[DFT (r2SCAN)] half-Heusler PtYSb: formation energy of the most stable exchange antisite pair = 5.54 eV
[DFT (r2SCAN)] Cr2La3N6 (C2/m): largest atomic magnetic moment = 1.53 Bohr magnetons, magnetization = 0.09 T, modulus of the electron spin polarization P(EF) = 14 %, energy by which FM order is favored over the best competing order = -13 meV per magnetic atom
[HSE06+D3] HgPb2O2Cl2 (C2/m): calculated band gap = 3.13 eV
[DFT (r2SCAN)] Ga2NiSc (Cmcm): cell volume per atom = 15.3 A^3/atom; vs expt.: volume 15.59 Å³/atom (diffraction)
[DFT (r2SCAN)] Rh3Tb2Ge5 (Ibam) (remark: 4f moments left out; the magnetic order is undecided): largest atomic magnetic moment = 0.08 Bohr magnetons, magnetization = 0.01 T, modulus of the electron spin polarization P(EF) = 8 %, energy by which FM order is favored over the best competing order = 0.0 meV per magnetic atom
[DFT (r2SCAN)] Cu7Hg2Ga7Cl32 (P1): cell volume per atom = 26.6 A^3/atom
[DFT (r2SCAN)] ilmenite-type NbNaO3 (R-3): calculated density = 4.25 g/cm3, energy relative to competing phases = -49 meV/atom, cohesive energy = 5.95 eV atom⁻¹; vs expt.: NbNaO3 (lueshite, Pbcm): density 4.44 g/cm³
[hybrid DFT (HSE06)] ZnCuAgBr4 (I-4): calculated Eg (direct) = 2.86 eV
[DFT (r2SCAN)] Sr3NaSbO6 (R-3c): enthalpy of formation = -2.59 eV atom⁻¹
[DFT (r2SCAN)] ZnMg (Pm-3m): magnetic moment = 0.00 Bohr magnetons per atom
[r2SCAN+rVV10] B4O5S (P1): enthalpy of formation = -2.15 eV atom⁻¹
[DFT (r2SCAN)] TcPd9As (Pmmm): cell volume per atom = 15.4 A^3/atom
[DFT (r2SCAN)] Li2PtSi3 (Cmcm): enthalpy of formation = -0.37 eV atom⁻¹
[r2SCAN+rVV10] PbCs2B6O12 (P-3): enthalpy of formation = -2.33 eV atom⁻¹
[r2SCAN+rVV10] BiCaNaCl6 (P312): magnetic moment = 0.00 Bohr magnetons per atom
[VASP (PBE)] InAs on GaInAs2 at +0.25% strain, cation first (remark: positive if it keeps its carrier in the second material): valence-band offset ΔEv = -0.106 eV, CBM offset = -0.0813 eV
[r2SCAN+rVV10] Rb2GeS3 (C2/m): magnetic moment = 0.00 Bohr magnetons per atom
[hybrid DFT (HSE06)] AuBa2O2Br (Immm): calculated Eg (direct) = 4.04 eV
[the study of a defect (r2SCAN+rVV10, against HSE06's band edges)] K3TaS4 (Pnma), P on S's site: E_f(defect) at EF = (EV + EC)/2 for the most favorable chemical potentials = 1.39 eV, E_peak of the acceptor emission = 1.55 eV, classical capture barrier = 1.09 eV
[DFT (r2SCAN)] IrGaGe3 (P3121): enthalpy of formation = -0.17 eV atom⁻¹
[RPBE] Ir3Au/Ru(0001) at −1% strain, 130 °C, 10000 Pa (remark: counted from water less hydrogen): energy of O* = 0.81 eV
[DFT (r2SCAN)] Na3InV2O8 (C2/m): calculated density = 3.71 g/cm3, energy relative to competing phases = -27 meV/atom, cohesive energy = 5.06 eV atom⁻¹
[our DFT code (r2SCAN)] GaAs with a GaP content of 40% and beryllium doping of 10^17.9 cm⁻³, for a growth temperature of 600 °C and an anion share of 0.4 (remark: an upper limit): base-10 logarithm of the compensating charge per cubic centimeter = 12
[r2SCAN+D4] Ir2ZrThSb2 (P2_1/m): magnetic moment = 0.00 Bohr magnetons per atom